First-principles data

CuCo2Ca2 (space group Immm), up-up-down spin configuration by PBEsol → net spin moment 0.10 μ_B/atom
Ni2Pt2Co3Mn (space group P-4m2), under 12 GPa by PBEsol → net spin moment 1.20 μ_B/atom
CdPt2Cr (space group P4/mmm) by PBEsol → net spin moment 0.00 μ_B/atom
CeBr3 (space group Cmcm) by TASK → net spin moment 0.25 μ_B/atom
Al5CoPt4 (space group P4/mmm), strained +4.5% in shear between [001] and [100] by BLYP → net spin moment 0.07 μ_B/atom
L10 PtCo by WC → net spin moment 1.09 μ_B/atom [measured: net moment 1.2 μB/atom]
AlMn3Nb2 (space group Cmmm) by r2SCAN → net spin moment 0.97 μ_B/atom
FeTlH6 (space group R-3) by LDA (remark: not the ground state) → net spin moment 0.22 μ_B/atom
Pt2Ni (space group Cmcm), on the lattice of Ir2Ni by r2SCAN → net spin moment 0.48 μ_B/atom
Fe6Mn (space group C2/m), uniaxial strain ε = +1% along [010] by r2SCAN (remark: not the ground state; doubtful: it relaxed to a cell whose proportions differ from the given one's by over 8%) → net spin moment 2.89 μ_B/atom
BaNi4O8 (space group R-3m) by r2SCAN → net spin moment 0.15 μ_B/atom
FeLi4As2 (space group Immm) by HSE06 → net spin moment 0.43 μ_B/atom
MgBeMn2Te4 (space group R3m) by PBEsol (remark: not the ground state) → net spin moment 1.23 μ_B/atom
HoSCl (space group Pmmn), under 8 GPa by rev-vdW-DF2 → net spin moment 1.33 μ_B/atom
Ru3Ni2 (space group R-3m), on the lattice of Co3Ni2 by r2SCAN → net spin moment 0.21 μ_B/atom
Pd2PtFeMn2 (space group P4mm), uniaxial strain ε = +3% along [110] by r²SCAN+rVV10 (remark: not the ground state) → net spin moment 2.13 μ_B/atom
PtCoMg4Ba2 (space group Pm) by HSE06 → net spin moment 0.21 μ_B/atom
MoNiO4 (space group Cmcm), spin-parallel state by r2SCAN → net spin moment 0.33 μ_B/atom
SnFe2Sr3S9 (space group P-3m1) by PBEsol → net spin moment 0.36 μ_B/atom
Cu4Sc3 (space group I4/mmm), +0.8% (001) biaxial strain by GAM → net spin moment 0.07 μ_B/atom
CoLaAs (space group I4_1md), in the LaPtAs lattice by PBEsol → net spin moment 0.17 μ_B/atom
Sn2VS2Se4 (space group C2/m), in the TaSn2S2Se4 lattice by rev-vdW-DF2 → net spin moment 0.08 μ_B/atom
Lu4Sc2RhO12 (space group P1) by PBEsol → net spin moment 0.16 μ_B/atom
CaInVF6 (space group P312), +2% uniaxial strain along [0001], other dimensions held by BLYP → net spin moment 0.22 μ_B/atom
RhPbF6 (space group R-3m) by PBEsol → net spin moment 0.12 μ_B/atom
CsCrS2O8 (space group P-3) by r2SCAN → net spin moment 0.25 μ_B/atom [measured: saturation moment per atom 0.25 μB (powder, 1.8 K, magnetisation against field)]
Al11Cr4 (space group P-1) by PBEsol (remark: doubtful: the cell's symmetry or starting geometry may have kept it from a lower structure) → net spin moment 0.25 μ_B/atom
Ba2CoOsO6 (space group P4/mmm), P4/mmm order with 33% unlike pairs by HSE06 → net spin moment 0.48 μ_B/atom
Ti2UO6 (space group C2/m) by PBEsol+U → net spin moment 0.22 μ_B/atom
BiSn2Ag6Co3 (space group P3m1) by HSE06 (remark: doubtful) → net spin moment 0.51 μ_B/atom
MnCrVGe (space group F-43m) by LDA → net spin moment 0.15 μ_B/atom
Mn2Ru3Zn (space group P-3m1) by r2SCAN (remark: doubtful) → net spin moment 0.86 μ_B/atom